Formula, Space group, Case, Method, Remark, Volume per atom [Å3/atom], experiment
HfCu3S4, I-42m, -, vdW-DF3-opt2, -, 19.1, -
GeHf3C3Sn, Pmm2, -, r2SCAN+rVV10, -, 18.2, -
diindium pentatelluride (In2Te5), I4/m, -, DFT-PBEsol, -, 33.2, In2Te5 (C2/c): volume 35.19 Å³/atom (diffraction)
CaMgIn, P4/nmm, pressure: 2 GPa, r2SCAN+SOC, -, 26.5, -
gamma-gallium monoselenide, R3m, -1% uniaxial strain parallel to [1-100], HSE06+D3, -, 24.8, unstrained GaSe (P63/mmc): volume 24.24 Å³/atom (diffraction)
NaCuSe, Cmcm, pressure: 6 GPa, DFT-PBEsol, -, 18.0, NaCuSe (P4/nmm) at ambient pressure: volume 19.11 Å³/atom (diffraction)
ZrNi2As2, P-3m1, -, vdW-DF3-opt2, -, 16.1, -
Mn4Rh4BiSb3, P-43m, -, hybrid DFT (HSE06), -, 19.5, -
In2Ga2N3As, Pmm2, -, HSE03, -, 15.9, -
MgCdZnO3, P-3m1, -2% uniaxial strain parallel to [0001], MACE-MPA-0 (machine-learned potential), -, 11.0, -
ZrC2, P6/mmm, -, PET-OMat-S (machine-learned potential), -, 10.0, -
ordered Mg0.25Hg0.5Zn0.25S, I-42m, -, BEEF-vdW, -, 24.6, -
LaAu4Sb, F-43m, -, AM05, -, 21.0, -
Mn2InGa2, Cmmm, -, PET-OMat-S (machine-learned potential), not the ground state, 16.4, -
CuGaSi2O6, R32, -, DFT-PBEsol, -, 8.4, -
ZrCoNiSi2, I-4m2, -2% uniaxial strain along [001], HISS, -, 13.5, -